First-principles data

r2SCAN predicts that AlAu$_8$ (I4/mmm) has a calculated SOC-corrected band gap of 0.00 eV.

HSE06 predicts that BaPdScTe$_3$ (P2$_1$/m) has a calculated SOC-corrected band gap of 0.00 eV.

r2SCAN predicts that UNiAl (P-62m) has a calculated SOC-corrected band gap of 0.00 eV. Measurements on UNiAl (P-62m) find a band gap of 0 eV (a metal, no gap).

r2SCAN predicts that HfNi4Ir (F-43m) has a calculated SOC-corrected band gap of 0.00 eV.

r²SCAN+rVV10 predicts that Am3AsSe2 (Immm) has a calculated SOC-corrected band gap of 0.00 eV.

r2SCAN predicts that AgCdO$_4$Pb (Imma) has a calculated SOC-corrected band gap of 0.00 eV.

r2SCAN gives La$_2$MgPt$_4$Sn$_3$ (P$\bar{4}$m2) a calculated SOC-corrected band gap of 0.00 eV.

r2SCAN gives MoW$_7$ (Im$\bar{3}$m) a calculated SOC-corrected band gap of 0.00 eV.

r2SCAN gives Hf2Se3 (R-3) a calculated SOC-corrected band gap of 0.00 eV.

r2SCAN gives SnTi$_2$W (P4/mmm) a calculated SOC-corrected band gap of 0.00 eV.

r²SCAN+rVV10 predicts that K$_2$MnS$_6$U$_2$ (C2/m) has a calculated SOC-corrected band gap of 0.00 eV.

r2SCAN gives Bi$_2$GePd$_8$ (Immm) a calculated SOC-corrected band gap of 0.00 eV.

r2SCAN predicts that K$_4$LiO$_{12}$Pu$_3$ (Im$\bar{3}$m) has a calculated SOC-corrected band gap of 0.16 eV.

r2SCAN gives BBaGaIr$_2$ (I4mm) a calculated SOC-corrected band gap of 0.00 eV.

r²SCAN+rVV10 predicts that La3IrSb (Pnma) has a calculated SOC-corrected band gap of 0.00 eV.

r2SCAN predicts that Au$_2$NRhSr$_6$ (P2$_1$/c) has a calculated SOC-corrected band gap of 0.00 eV.